DFT results

Calculations on Ge₂SbGaTe₅ (space group P3m1, No. 156) (+1% (0001) biaxial strain) with TPSS (remark: doubtful) yield an electronic density of states near the Fermi level (within about 0.2 eV) of 0.242 states/eV per atom.
With GGA-PBE, we obtain for LiNbSO (space group Imm2, No. 44) a ρ_calc of 3.885 g cm⁻³, a nearest-neighbor distance averaged over all atoms of 2.111 angstrom, a cell parameter a of 7.147 angstrom, a cell length b of 7.364 angstrom and a c-axis lattice parameter of 9.610 angstrom.
Measurements on InI (Cmcm) find a volume of 37.20 Å³/atom (diffraction). With GGA-PBE, we obtain for indium(I) iodide (space group F-43m, No. 216) an atomic volume of 61.1 Å³/atom.
Calculations on SnCdO₂ (space group Pm, No. 6) with MACE-MPA-0 (machine-learned potential) yield a formation energy of -1.23 eV atom⁻¹.
With GGA-PBE, we obtain for Li2MnV3O8 (space group P63mc) (+3% shear strain between [1-100] and [0001]) a nearest-neighbor distance averaged over all atoms of 1.917 angstrom, a shortest O–neighbor distance in the first coordination shell of 1.806 angstrom and a longest O bond length in the first coordination shell of 2.286 angstrom.
With BLYP, we obtain for LaAgO2 (space group P63/mmc) (at 5 GPa) a static k value of 11.1.
With DFT-LDA, we obtain for ordered Sn₀.₅Ge₀.₅ (space group I-4m2, No. 119) an atomic volume of 22.6 Å³/atom.
With GGA-PBEsol, we obtain for NbWCo₆ (space group P-6m2, No. 187) (remark: doubtful) an atomic volume of 11.3 Å³/atom.
With GGA-PBEsol, we obtain for Li₃NbTe₃S (space group R3m, No. 160) an electron band mass of 1.36 m_e.
As measured, SiC (P63mc) has a formation enthalpy of -66.6 kJ/mol (4H). Calculations on 4H-SiC (space group P63mc) (started as P63mc (form 1)) with GGA-PBE (remark: doubtful: it includes the strain energy of another functional's geometry) yield a formation energy of -0.27 eV atom⁻¹.
Calculations on ordered Hf₀.₂₅Ti₀.₇₅O₂ (space group Cmmm, No. 65) with GGA-PBEsol yield a calculated electronic band gap of 1.97 eV.
Calculations on hexagonal cadmium selenide (+1.6% biaxial strain in (11-20), no Poisson relaxation) with PET-OMAD-S (machine-learned potential) (remark: without LO-TO splitting) yield a highest-frequency Γ mode without LO–TO splitting of 172 cm⁻¹.